Computed values

crystal & symmetry & system & theory & remark & result & lab value \\
\hline
TaTi2C & Cmmm, No. 65 & - & DFT-LDA & doubtful: it includes the strain energy of another functional's geometry & enthalpy of formation -0.4 eV atom⁻¹ & - \\
Pt3Ni5 & P4/mmm, No. 123 & - & DFT (PBEsol) & - & electronic density of states near the Fermi level (within about 0.2 eV) 1.566 states/eV per atom; spin polarization near EF -60.55 %; largest single-site spin moment (m_max) 0.691 μB; orbital magnetic moment of the most magnetic element 0.039 μB & - \\
Pd7Al3 & C2/m, No. 12 & (010) plane strained biaxially by -1.6% & HSE06 hybrid DFT & - & electronic density of states near the Fermi level (within about 0.2 eV) 0.229 states/eV per atom; energy relative to the unstrained structure 5.137 meV per atom; direction-averaged in-plane stress σip (positive for tension) -3.561 GPa & - \\
CsCdSb & P63mc, No. 186 & - & TPSS & - & enthalpy of formation -0.3 eV atom⁻¹ & - \\
Zn5HgSe3Te3 & P3m1, No. 156 & pressurized to 1 GPa & r2SCAN meta-GGA & - & volume 26 Å³/atom & - \\
Co10CuPd & P-6m2 & - & DFT-LDA & - & theoretical band gap 0.0 eV & - \\
Cu12Ga3Ge & Fmm2, No. 42 & - & r2SCAN meta-GGA & - & lattice parameter a 8.369 Å; cell length b 10.36 Å; lattice constant c 9.013 Å; D_calc 8.877 g/cm³; mean NN distance 2.564 Å; shortest Ga–neighbor distance in the first coordination shell 2.562 Å & - \\
LaPd & Pnma, No. 62 & - & PBEsol+SOC & - & electronic density of states near the Fermi level (within about 0.2 eV) 0.707 states/eV per atom & - \\
Sr2La2CoW2O12 & R-3m, No. 166 & - & DFT (PBEsol) & - & magnetization M 0.2 Bohr magnetons per atom & - \\
Ta5WMn4 & P4/mmm, No. 123 & pressurized to 6 GPa & HSE06 hybrid DFT & - & volume 14 Å³/atom & - \\
LaInAl2O6 & R32, No. 155 & - & DFT (PBEsol) & - & volume 10 Å³/atom & - \\
BaPd2Sb2 & I4/mmm, No. 139 & - & r2SCAN meta-GGA & - & volume 25 Å³/atom & - \\
C20H12N4S4 & C2/c, No. 15 & pressurized to 2 GPa & rVV10 & - & volume 10 Å³/atom & C20H12N4S4 (C2/c) at ambient pressure: volume = 11.37 Å³/atom (293 K, diffraction) \\
ordered W1.5Mo0.5Si & Fmm2, No. 42 & [100] axis strained by +2%, remaining dimensions unchanged & CHGNet 0.3.0 (machine-learned potential) & - & energy relative to the unstrained structure 4.890 meV per atom; uniaxial tensile stress (negative in compression) 5.289 GPa & - \\
NbIr2Co & Amm2 & - & MACE-MPA-0 (machine-learned potential) & - & polycrystalline shear modulus in the Voigt-Reuss-Hill approximation 136.2 GPa; VRH Young's modulus 354.2 GPa; isotropic Poisson ratio (VRH) 0.300; longitudinal acoustic velocity (polycrystalline average) 5.527 km/s; S-wave velocity of the polycrystalline material 2.955 km/s; Debye characteristic temperature from elastic data 405.1 K & - \\
Zr4InBi & Cmmm & +2% biaxial strain in the (100) plane & r2SCAN meta-GGA & - & electronic density of states near the Fermi level (within about 0.2 eV) 0.618 states/eV per atom; energy relative to the unstrained structure 9.888 meV per atom; direction-averaged in-plane stress σip (positive for tension) 3.293 GPa & - \\
AsTeCl & - & freestanding sheet & HSE06 hybrid DFT & doubtful & ionization energy 5.8 eV & - \\
IrRu5 & Cmmm, No. 65 & (001) plane strained biaxially by -1% & r2SCAN meta-GGA & - & lattice parameter a 3.763 Å; cell length b 11.28 Å; lattice constant c 3.832 Å; D_calc 14.24 g/cm³; mean NN distance 2.652 Å; shortest Ru–neighbor distance in the first coordination shell 2.643 Å & - \\
C10Br8N2 & P21/c, No. 14 & - & DD-RSH-CAM & - & theoretical Eg (direct) 4.798 eV & - \\
Ni3ZnO7 & R-3, No. 148 & - & OFR2 & - & theoretical Eg (direct) 1.039 eV & - \\
InGaSTe & Ima2 & at 4.5 GPa & HSE06 hybrid DFT & doubtful: two programs disagree under PBEsol & cell length b 7.569 Å; lattice constant c 7.678 Å & - \\
Hf3TaAl2C2 & P-3m1 & P-3m1 order with 0% unlike pairs & DFT (PBEsol) & - & volume 16 Å³/atom & - \\
AlPTe2Se2 & P1 & - & AM05 & - & enthalpy of formation -0.2 eV atom⁻¹ & - \\
tantalum carbide (TaC) & P63/mmc, No. 194 & - & DFT (PBEsol) & - & volume 13 Å³/atom & TaC (Fm-3m): volume = 11.04 Å³/atom (diffraction) \\